{"compound": "ordered Hf0.25Ti0.75O2", "space_group": "Cmmm", "method": "PBEsol", "V/N [A^3/atom]": 10.9}
{"compound": "GeSi5", "space_group": "C2/m", "method": "PBE0", "calculated minimum vertical band gap [eV]": 2.124}
{"compound": "rock-salt PbTe", "method": "SevenNet-0 (machine-learned potential)", "V/N [A^3/atom]": 35.4, "observed": "volume 33.61 Å³/atom (298 K, diffraction)"}
{"compound": "α-berlinite (AlPO4)", "method": "PBE", "calculated energy gap [eV]": 5.55, "observed": "AlPO4 (phase not stated): optical gap 8.1 eV"}
{"compound": "Ba2ZrTiO6", "space_group": "P4/mmm", "system": "+1.5% uniaxial strain along [110]", "method": "r²SCAN", "V/N [A^3/atom]": 14.0}
{"compound": "ZnAl2SnN4", "space_group": "Pm", "method": "PET-OMat-S (machine-learned potential)", "remark": "without LO-TO splitting", "highest-frequency Γ mode without LO–TO splitting [cm-1]": 713}
{"compound": "EuPd6Si6", "space_group": "Ibam", "method": "PBE+U", "unit cell dimension a [Å]": 8.081, "lattice parameter b [Å]": 8.373, "cell parameter along the c axis [Å]": 12.28}
{"compound": "Al3P2As", "space_group": "I-4m2", "method": "GW (G0W0 from PBE)", "calculated minimum vertical band gap [eV]": 2.570}
{"compound": "GaAlAs2", "space_group": "P3m1", "system": "+1.5% biaxial strain in the (0001) plane", "method": "PBEsol", "reciprocal of the direction-averaged inverse hole effective mass [m₀]": 0.161, "E(ε) − E(0) [meV atom⁻¹]": 5.056, "average in-plane normal stress (+ tensile, − compressive) [GPa]": 2.324}
{"compound": "NbMoCN", "space_group": "P3m1", "method": "AM05", "calculated energy gap [eV]": 0.00}
{"compound": "FeCoNi2", "space_group": "F-43m", "method": "SevenNet-0 (machine-learned potential)", "bulk modulus K [GPa]": 135}
{"compound": "SnGeSi2O8", "space_group": "P3m1", "method": "rigid-ion Morse (force field)", "V/N [A^3/atom]": 20.6}
{"compound": "ZrNbCN", "space_group": "R3m", "system": "(0001)-plane biaxial strain: +1%", "method": "PET-OMat-S (machine-learned potential)", "V/N [A^3/atom]": 12.0}
{"compound": "Co3Al4", "space_group": "C2/m", "method": "MEAM (force field)", "remark": "doubtful: it relaxed to a cell whose proportions differ from the given one's by over 8%", "V/N [A^3/atom]": 13.9}
{"compound": "HfGe2TiO8", "space_group": "Pmm2", "system": "under uniaxial strain of +2% in the [010] direction", "method": "PBE+D3(BJ)", "unit cell dimension a [Å]": 3.050, "lattice parameter b [Å]": 3.754, "cell parameter along the c axis [Å]": 11.85, "density ρ [g/cm³]": 6.114, "average nearest-neighbor distance [Å]": 1.895, "smallest first-neighbour distance of oxygen [Å]": 1.807}
{"compound": "HfZr", "space_group": "Pm-3m", "system": "at 3 GPa", "method": "PBEsol", "density ρ [g/cm³]": 10.69, "average nearest-neighbor distance [Å]": 3.008, "shortest Zr–X distance (X any atom) [Å]": 3.008}